DFT results

We ran r²SCAN on Ta replacing Nb (3-fold site) in Nb$_{4}$Ba$_{5}$LiO$_{15}$ in R-3m (on 1 of 4 sublattice sites) and found that its average DOS within approximately ±0.4 eV of the Fermi level is 0.150 states/eV per atom.
We ran r2SCAN+D3(BJ) on La₂ZrScBiSb in #44 and found that its volume per atom is 28.7 A^3/atom.
We ran HISS on ZnCuAgGeTe$_{4}$ in I-4 and found that its average DOS within approximately ±0.4 eV of the Fermi level is 0.018 states/eV per atom.
When Nb replacing Hf (10-fold site) in In$_{4}$Hf$_{3}$ in P4/mbm (on 1 of 12 sublattice sites) is calculated with LDA, the average DOS within approximately ±0.4 eV of the Fermi level is 0.748 states/eV per atom.
We ran r2SCAN+D3(BJ) on the (001) surface of alpha-AgVO3 in C2/c (5.3 Å film) (remark: doubtful: it includes the strain energy of another functional's geometry) and found that its γ$_{surf}$ is 0.61 J m⁻².
We ran SCAN on a neutral C antisite on the S site in LiCNS in Pnma (supercell size: 32 atoms, reference: pure elements) (remark: doubtful: it includes the strain energy of another functional's geometry) and found that its ΔE$_{f}$ is 4.36 eV.
We ran r²SCAN on the (100) surface of InAl2As3 in Pmn21 (6.2 Å film) and found that its VBM depth below vacuum is 5.52 eV.
When a sheet of SnSe in P21/m (1 layer) is calculated with HISS (remark: doubtful: the cells may differ in a second way, such as a distortion that only some of them made, so their differences needn't come from the stated change), the computed energy gap is 1.58 eV. Experimentally, SnSe (alpha phase monolayer, staggered black-phosphorus type, Pnma) has a band gap of 2.12 eV (monolayer, film, 4.2 K, scanning tunneling spectroscopy).